Simulation summary

Within SevenNet-0 (machine-learned potential), MgSc2SiS6 [R-3] is found to have an incompressibility of 59 GPa.

O6 Rb2 Ru1 Sc1 [Fm-3m] (on the lattice of K2ScRuO6) was studied in PBEsol, where its incompressibility equals 166 GPa.

Within r²SCAN, CsCl-type CoSi [Pm-3m] (remark: doubtful: the cell is unstable against strain in DFT) is found to have an incompressibility of 219 GPa. In the lab, CoSi (P213) shows a bulk modulus of 207 GPa.

Within MACE-MPA-0 (machine-learned potential), Ni7 Ta1 [P-6m2] is found to have an incompressibility of 204 GPa.

In1 V3 [P4/mmm] was studied in r²SCAN, where its incompressibility equals 152 GPa.

La2YLi3O6 [C2/m] was studied in SevenNet-l3i5 (machine-learned potential), where its incompressibility equals 87 GPa.

Dy1 Pb1 Pt1 [F-43m] was studied in MACE-MPA-0 (machine-learned potential) (remark: not the ground state), where its incompressibility equals 67 GPa.

Within PBEsol, LuCuO2 [P63/mmc] is found to have an incompressibility of 134 GPa.

TaTi3C4 [Pm-3m] (on the lattice of Hf3TaC4) was studied in PBEsol, where its incompressibility equals 147 GPa.

Within PET-OMat-S (machine-learned potential), Al4 Ni2 Ta1 Ti1 [Pmm2] is found to have an incompressibility of 136 GPa.

Within r²SCAN, Al4 Ga1 P5 [I-4m2] (on the lattice of GaAl4As5) is found to have an incompressibility of 55 GPa.

Cu3 In2 Pd2 [C2/m] was studied in r²SCAN, where its incompressibility equals 133 GPa.

Al5 Mn2 Re1 [Amm2] was studied in SevenNet-l3i5 (machine-learned potential), where its incompressibility equals 135 GPa.

Within MACE-MPA-0 (machine-learned potential), Pd6CuAl2 [Fmmm] is found to have an incompressibility of 149 GPa.

Within SevenNet-0+D3(BJ) (machine-learned potential), Be1 Cd1 O4 Si1 [I-4] is found to have an incompressibility of 105 GPa.

Ag1 Mn1 Rh1 Sn1 [F-43m] was studied in PBEsol, where its incompressibility equals 146 GPa.